Within DFT (r2SCAN), Sc<sub>2</sub>Sn (space group P6<sub>3</sub>/mmc) is found to have a formation energy of -0.6 eV/atom.
As measured, TbCd3 (P63/mmc) has a volume of 23.12 Å³/atom (diffraction). Within DFT (r2SCAN), TbCd3 (space group P63/mmc) is found to have a volume of 23 Å³/atom.
spinel zinc indate was studied in DFT (r2SCAN), where its field gradient's asymmetry (O) equals 0.00, its quadrupole coupling size (O) equals 2.18 MHz and its highest NQR line (O) equals 0.655 MHz.
Within DFT (r2SCAN), Mg<sub>2</sub>AgZnGa (space group P2<sub>1</sub>/m) is found to have an electrons per atom (filled shells, Ag 4d) of 9.8, a band centre from the Fermi level (filled shells, Ag 4d) of -5.66 eV, an electrons per atom (filled shells, Zn 3d) of 10, a band centre from the Fermi level (filled shells, Zn 3d) of -7.82 eV, an electrons per atom (filled shells, Ga 4s) of 1.5 and a band centre from the Fermi level (filled shells, Ga 4s) of -6.46 eV.
Within hybrid DFT (HSE06), Rb3Ho2ErTe6 (space group C2/m) (remark: 4f levels left out) is found to have a calculated band gap of 2.0 eV.
Ti<sub>2</sub>Rh<sub>5</sub>Sn (space group Pbam) was studied in DFT (r2SCAN), where its states at the Fermi level per eV per atom of its element (Ti 3d) equals 0.20, its states at the Fermi level per eV per atom of its element (Rh 4d) equals 0.46, its states at the Fermi level per eV per atom of its element (Sn 5s) equals 0.015 and its states at the Fermi level per eV per atom of its element (Sn 5p) equals 0.11.
Ag(HF<sub>2</sub>)F<sub>3</sub> (space group P-1) was studied in hybrid DFT (HSE06), where its calculated band gap equals 1.8 eV.
Within DFT (r2SCAN), Hf3C2O (space group C2/m) is found to have a volume of 12 Å³/atom.